Simulation summary

r2SCAN+D3(BJ) gives InSc2YN4 (I-4m2, no. 119) a calculated energy gap of 1.16 eV.

Measurements on unstrained BiSbSe2Te (phase not stated) find a band gap of 0.3 eV (single crystal, approximate, bulk gap of topological insulator). GLLB-SC gives BiSbSe2Te (R3m) (+2% uniaxial strain along [1-100]) a calculated energy gap of 0.19 eV.

DFT (PBE) predicts that PbInLa (I41md, no. 109) has a calculated energy gap of 0.00 eV.

DFT (r2SCAN) gives ZrNiP2 (P4/nmm, no. 129) a calculated energy gap of 0.00 eV.

In the lab, OsSb2 (Pnnm) shows a band gap of 0.2 eV. HSE06@PBE gives marcasite-type osmium diantimonide a calculated energy gap of 0.70 eV.

DFT (PBE) gives Ga7P4Sb3 (Cm, no. 8) (+1.5% (001) biaxial strain, out-of-plane dimension fixed) a calculated energy gap of 0.00 eV.

DFT (r2SCAN) gives TiZrLaLiO6 (P2/m, no. 10) a calculated energy gap of 2.41 eV.

DFT (PBEsol) gives SrSO3 (P21/m) a calculated energy gap of 4.35 eV.

HSE06@PBE predicts that ordered W0.5Mo0.5O3 (Cmm2, no. 35) ([001] axis strained by +3%, remaining dimensions unchanged) has a calculated energy gap of 2.62 eV.

hybrid DFT (HSE06) predicts that MgS (P63mc) (-1.5% biaxial strain in the (11-20) plane) has a calculated energy gap of 4.55 eV.

In the lab, unstrained AuTeI (P21/c) shows an optical gap of 0.9 eV (approximate value, spectral reflectance). revPBE+D3(BJ) predicts that AuTeI (P21/c, no. 14) (biaxially strained by -1.5% in the (010) plane) has a calculated energy gap of 0.71 eV.

DFT (PBEsol) gives Mn3OF5 (P-1, no. 2) (biaxially strained by +1.5% in the (001) plane) (remark: not the ground state) a calculated energy gap of 0.00 eV.

DFT (PBE) predicts that CuAsF4 (Cmmm, no. 65) (3 GPa) has a calculated energy gap of 0.00 eV.

DFT-LDA predicts that Y3InGa3AlN8 (Pm) (+3% uniaxial strain along [001]) has a calculated energy gap of 1.06 eV.

rVV10 gives GeSb2SeTe3 (R3m) (-1.5% biaxial strain in the (0001) plane) (remark: doubtful: the gap is so narrow that the bands may be crossed or inverted) a calculated energy gap of 0.12 eV.

Measurements on unstrained NbO2 (I41/a) find a band gap of 0.88 eV. DFT (PBEsol) predicts that niobium(IV) oxide (NbO2) (P42/mnm, no. 136) (keeping the VO2 lattice) has a calculated energy gap of 0.00 eV.

HSE06@PBE gives NaC (I41/acd) a calculated energy gap of 4.59 eV.

In experiments on unstrained BN (hexagonal, P63/mmc), the band gap is 6.4 eV (approximate). DFT-LDA gives hexagonal boron nitride (biaxially strained by -2% in the (0001) plane) a calculated energy gap of 3.52 eV.

r2SCAN+rVV10 predicts that HfSSe (P3m1, no. 156) has a calculated energy gap of 0.91 eV.

DFT (PBEsol) gives Co3Pd2 (R-3m, no. 166) (biaxially strained by -0.8% in the (001) plane) a calculated energy gap of 0.00 eV.

In experiments on BiOI (P4/nmm), the band gap is 1.89 eV (298 K, indirect, optical absorption). GW (G₀W₀@PBE) predicts that tetragonal bismuthyl iodide has a calculated energy gap of 2.43 eV.

PBE0 predicts that PbGeSSe (Pm, no. 6) (biaxially strained by +1.2% in the (001) plane) has a calculated energy gap of 1.88 eV.

hybrid DFT (HSE06) gives a sheet of YInTe2Cl2 (+1.2% biaxial strain in its plane) a calculated energy gap of 2.73 eV.

In experiments on unstrained LiNbO3 (ferroelectric, R3c), the optical gap is 3.78 eV (direct, optical absorption). DFT (PBEsol) predicts that LN (LiNbO3) (C2/m, no. 12) ([100] axis strained uniaxially by +0.8%) has a calculated energy gap of 3.64 eV.

Experiment gives In0.5Al0.5N (alloy, wurtzite, P63mc) an optical gap of 2.56 eV (film, sputtered on sapphire, degenerate n-type 10^20-10^21 cm-3, Burstein-Moss shifted). DFT (PBE) gives ordered In0.5Al0.5N (P3m1, no. 156) ([0001] axis strained uniaxially by +1%) a calculated energy gap of 0.49 eV.

hybrid DFT (HSE06) predicts that NaCl-type barium monotelluride ([001] axis strained uniaxially by +1.2%) has a calculated energy gap of 1.97 eV.

DFT (PBE) predicts that a 2D slab of MoV2WO10 (-0.5% in-plane biaxial strain) has a calculated energy gap of 0.23 eV.

When GaTe0.5Se0.5 (alloy, monoclinic, C2/m) is measured, the band gap is 1.8 eV (nanostructure, photoluminescence). HSE06@PBE predicts that ordered GaTe0.5Se0.5 (P-6m2, no. 187) (-3% (0001) biaxial strain, out-of-plane dimension fixed) has a calculated energy gap of 1.04 eV.

PBE0@PBE gives Zr2LaKO6 (P4/mmm, no. 123) a calculated energy gap of 5.61 eV.

HSE06@PBE predicts that AlSrS2F (P4/mmm, no. 123) has a calculated energy gap of 1.21 eV.

DFT-LDA predicts that ordered MgS0.5Te0.5 (P3m1, no. 156) has a calculated energy gap of 1.35 eV.

HSE06@PBE gives a 2D slab of Al4TeSSe2 a calculated energy gap of 2.17 eV.